Calculated properties

At the MN15 level, Cl replacing Br in RbMgSbBr6 (P312) (dopant: Cl, 16.7%) shows a calculated max. energy gap near EF of 5.360 eV and a calculated HOMO-LUMO gap of 5.360 eV.
According to DD-PBE0, N replacing O (site 2 of 3) in NaLi2AsO4 (Pmn21) (substitution level 1/16) has a calculated max. energy gap near EF of 5.298 eV, a calculated HOMO-LUMO gap of 5.298 eV, a net spin magnetisation per cell of 1 Bohr magnetons and a maximum atom-resolved spin moment of 0.586 Bohr magnetons.
Experimentally, undoped MoO3 (orthorhombic alpha-MoO3, Pnma) has a band gap of 3.2 eV. According to HISS, Pt replacing Mo in molybdic oxide-II (dopant: Pt, 12.5%) has a calculated max. energy gap near EF of 1.983 eV, a calculated HOMO-LUMO gap of 1.983 eV, a net spin magnetisation per cell of 2 Bohr magnetons and a maximum atom-resolved spin moment of 1.011 Bohr magnetons.
According to HSE06, Al replacing Ge in a sheet of germanium monosulfide (substitution level 1/16) has a calculated max. energy gap near EF of 1.657 eV, a calculated HOMO-LUMO gap of 1.177 eV, a net spin magnetisation per cell of 1 Bohr magnetons and a maximum atom-resolved spin moment of 0.215 Bohr magnetons.